1. monoclinic Sb4STe5 (space group Cm, no. 8), 2D sheet, 2 layers thick: rVV10 (remark: doubtful) ionisation energy 4.79 eV
2. K2NaRhF6 (space group Fm-3m), (110) surface, 8.9 Å film: r2SCAN meta-GGA ionisation energy 5.51 eV
3. FeGeO3 clinopyroxene(001), 7.5 Å slab: HSE06 hybrid DFT ionisation energy 5.99 eV
4. monoclinic HgCd4O5(100) (space group C2/m, no. 12), 4.8 Å slab: DFT-LDA ionisation energy 5.04 eV
5. monoclinic TiNiLa2O6(010) (space group P2_1/c, no. 14), 5.5 Å slab: DFT (PBEsol) ionisation energy 4.41 eV
6. rhombohedral AlGa2BAs4(11-20) (space group R3m, no. 160), 5.8 Å slab: sX-LDA ionisation energy 5.13 eV
7. tetragonal GaTlSe2(100) (space group I4/mcm, no. 140), 8.0 Å slab: DFT-LDA ionisation energy 6.04 eV
8. GaAl4P4As (space group Cm), (010) surface, 5.8 Å film: HSEsol ionisation energy 6.02 eV
9. rhombohedral ThBaSb2(11-20) (space group R-3m, no. 166), 9.2 Å slab: HSE06 hybrid DFT ionisation energy 3.85 eV
10. CaSnO3 (space group Pnma), (100) surface, 5.7 Å film: N12 ionisation energy 5.47 eV; vs experimental value: CaSnO3 (Pnma): ionisation energy = 8.305 eV (film, 12 nm, in situ UPS)
11. monoclinic MoO2Cl2 (space group Cc, no. 9), 2D sheet, 1 layer thick: rVV10 ionisation energy 8.15 eV
12. tetragonal Zn2SiO4(101) (space group I-42m, no. 121), 4.0 Å slab: r2SCAN meta-GGA ionisation energy 7.19 eV
13. hexagonal ZnCaOS(11-20) (space group P6_3mc, no. 186), 3.7 Å slab: DFT-LDA ionisation energy 5.72 eV
14. rocksalt AgF(001), 4.9 Å slab: DFT (PBEsol) ionisation energy 5.84 eV
15. monoclinic Cd2BaCs2O4(010) (space group C2/m, no. 12), 4.0 Å slab: SCAN+rVV10 ionisation energy 3.20 eV
16. rhombohedral Ga2InBAs4(11-20) (space group R3m, no. 160), 9.8 Å slab: r²SCAN+D3(BJ) ionisation energy 4.91 eV
17. tetragonal Sn3Ge2Si(100) (space group I-4m2, no. 119), H-capped slab of thickness 8.6 Å: PBEsol+D3 ionisation energy 4.48 eV
18. rhombohedral ZnCd2MgS4(11-20) (space group R3m, no. 160), 8.0 Å slab: GAM ionisation energy 6.21 eV
19. orthorhombic CdPb3S4(100) (space group Imm2, no. 44), 10.1 Å slab: optB86b-vdW ionisation energy 5.09 eV
20. Cs2ScAgF6 (space group Fm-3m), (110) surface, 12.6 Å film: r²SCAN+rVV10 ionisation energy 6.24 eV
21. triclinic RbCl3(100) (space group P-1, no. 2), 11.0 Å slab: EV93 ionisation energy 6.65 eV
22. monoclinic SnSr2S3(001) (space group C2/c, no. 15), 7.9 Å slab: r²SCAN+rVV10 ionisation energy 3.86 eV
23. trigonal ThCs2I6(10-10) (space group P-3m1, no. 164), 21.7 Å slab: r²SCAN+rVV10 ionisation energy 5.77 eV
24. Si (space group P21/m), (010) surface, 11.5 Å film, hydrogen-capped: DFT (PBEsol) ionisation energy 4.83 eV
25. AgAlSe2 (space group P42/m), (101) surface, 4.3 Å film: DFT (PBEsol) ionisation energy 5.53 eV
26. rhombohedral Zn4CdSeTe4(11-20) (space group R3m, no. 160), 4.3 Å slab: HSE06 hybrid DFT ionisation energy 6.02 eV
27. tetragonal GaIn4As5(100) (space group I-4m2, no. 119), 8.5 Å slab: r2SCAN meta-GGA ionisation energy 5.11 eV
28. TlCaI3, Hg-on-Tl substitution (Hg_Tl) in a sheet, 1 out of 6: r2SCAN meta-GGA (remark: doubtful) ionisation energy 5.47 eV
29. trigonal ScRbGeBr6(11-20) (space group P312, no. 149), 3.5 Å slab: sX-LDA ionisation energy 6.85 eV
30. zircon-type VTmO4(100), 7.1 Å slab: HSE06 hybrid DFT ionisation energy 8.49 eV
31. monoclinic VCsSe2(001) (space group C2/c, no. 15), 5.3 Å slab: r²SCAN+rVV10 ionisation energy 4.52 eV
32. monoclinic LiH2N (space group C2/c, no. 15), 2D sheet, 1 layer thick: r²SCAN+D3(BJ) ionisation energy 4.60 eV